When InAl3N4 (space group Pm) (+1% biaxial strain in the (001) plane) is calculated with optB88-vdW, the computed band gap is 2.20 eV. We ran SevenNet-l3i5 (machine-learned potential) on TiMo5Al2 (space group P-4m2) and found that its frequency of the lowest Γ-point optical mode (negative values denote imaginary frequencies) is 121.7 cm⁻¹. We ran MS0 on SrPd2SnP (space group I4mm) and found that its DOS within ~0.2 eV of EF is 0.430 states/eV per atom. We ran HSE12s on Ba2PdCu3Ga4 (space group P-4m2) and found that its DOS within ~0.2 eV of EF is 0.428 states/eV per atom. We ran r²SCAN on orthorhombic ZnGeN2 (space group Pna21) and found that its lattice parameter along the a axis is 5.453 Å, its unit-cell parameter b is 6.434 Å, its lattice parameter c is 5.193 Å, its ρ is 6.052 g/cm^3, its mean NN distance is 1.900 Å and its min. N–1NN distance is 1.855 Å. Measurements on it find a = 5.454, b = 6.441, c = 5.194 Å (diffraction, on the paper's own axes). When Pt3CoCu6Al2 (space group Cm) is calculated with GGA-PBEsol, the DOS within ~0.4 eV of EF is 0.510 states/eV per atom, the spin polarization around the Fermi energy is -42.18 % and the largest single-site spin moment (m_max) is 1.431 Bohr magnetons. We ran PET-MAD-S 1.6 (machine-learned potential) on Ti4InGeN2 (space group P-6m2) and found that its formation enthalpy is -1.30 eV atom⁻¹. When PbCdS2 (space group P4/mmm) is calculated with r²SCAN+SOC, the DOS within ~0.2 eV of EF is 0.114 states/eV per atom. When Co3AlCu2 (space group Amm2) is calculated with GGA-PBEsol, the total magnetic moment per atom is 0.66 Bohr magnetons per atom. We ran HSE on Zn2HgS2Te (space group Imm2) and found that its computed Eg^dir is 1.108 eV. We ran HSE on ordered Hf0.75Ti0.25RhSi (space group Cm) and found that its DOS within ~0.4 eV of EF is 0.496 states/eV per atom. When TiWS2Se2 (space group P-3m1) is calculated with rVV10, the frequency of the lowest Γ-point optical mode (negative values denote imaginary frequencies) is 34.48 cm⁻¹. When Ca5B3O9F (space group Cm) (strained +6.75% in shear between [100] and [010]) is calculated with r²SCAN, the CBM effective mass is 0.57 m_0. When CdMoIr2 (space group P4/mmm) is calculated with TM, the computed band gap is 0.00 eV. We ran LDA on LaMnGe (space group Pmmn) (ferromagnetic alignment) and found that its computed band gap is 0.00 eV. We ran HSE on Ni3Zn3Ga2 (space group Pmmm) and found that its bulk elastic modulus is 134 GPa. When In3AlN3As (space group Pm) (under biaxial strain of -1.2% in the (100) plane) is calculated with LDA, the volume per atom is 16.2 Å³ per atom. When YCd2 (space group Cmcm) is calculated with MACE-MPA-0 (machine-learned potential), the formation enthalpy is -0.27 eV atom⁻¹. We ran GGA-PBEsol on CmO2 (space group Fm-3m) (-1.5% biaxial strain in the (111) plane) and found that its total magnetic moment per atom is 2.00 Bohr magnetons per atom. We ran HSE on RaCrS2 (space group P4/nmm) (under biaxial strain of +4.5% in the (001) plane) (remark: doubtful) and found that its computed band gap is 0.79 eV. We ran r²SCAN on Ag2TlO4 (space group I4_1/a) (remark: doubtful: the average over energy may be far from the value at the Fermi level itself, and can even change the other way) and found that its DOS within ~0.4 eV of EF is 0.477 states/eV per atom. When Mg2Cu (space group Fm-3m) (fixed Mg2Ni cell) is calculated with GGA-PBEsol (remark: without LO-TO splitting), the top zone-centre optical mode is 273 cm⁻¹. We ran GGA-PBEsol on ordered Cd0.5Hg0.5S0.5Se0.5 (space group Pmm2) and found that its volume per atom is 26.9 Å³ per atom. We ran GGA-PBEsol on Zr4WMn5 (space group P4/mmm) (on the lattice of Ti4WMn5) (remark: doubtful) and found that its total magnetic moment per atom is 0.09 Bohr magnetons per atom. We ran HSE on Co3Pd4Ni (space group Pmm2) (+1% strain along the [010] axis, no transverse cell relaxation) and found that its total magnetic moment per atom is 1.08 Bohr magnetons per atom. When BaSrY2O5 (space group P-1) (under biaxial strain of -0.75% in the (001) plane) is calculated with r²SCAN, the volume per atom is 16.6 Å³ per atom. When Hf4Zr2FeAs2 (space group Amm2) (-3% strain applied along the [010] axis) is calculated with MACE-MPA-0 (machine-learned potential), the ΔE vs. the undeformed cell is 7.720 meV per atom and the uniaxial stress (tension positive) is -4.278 GPa. We ran WC on NaLiCuF6 (space group P-31c) and found that its DOS within ~0.4 eV of EF is 0.358 states/eV per atom, its spin polarization around the Fermi energy is 75.10 % and its largest single-site spin moment (m_max) is 0.465 Bohr magnetons. We ran PET-OMat-S (machine-learned potential) on La3RuAl (space group Fmmm) and found that its bulk elastic modulus is 50 GPa. We ran PET-OMat-S (machine-learned potential) on ordered Ge0.5Si2Sn0.5C2 (space group I-4) (remark: without LO-TO splitting) and found that its top zone-centre optical mode is 735 cm⁻¹. We ran PET-MAD-S 1.6 (machine-learned potential) on Sc3InGa2Al4P10 (space group C2) and found that its volume per atom is 22.6 Å³ per atom. We ran vdW-DF-C09 on Sn2Re2Se5Te3 (space group P3m1) (at 6 GPa) (remark: doubtful: the average over energy may be far from the value at the Fermi level itself, and can even change the other way) and found that its DOS within ~0.4 eV of EF is 0.585 states/eV per atom.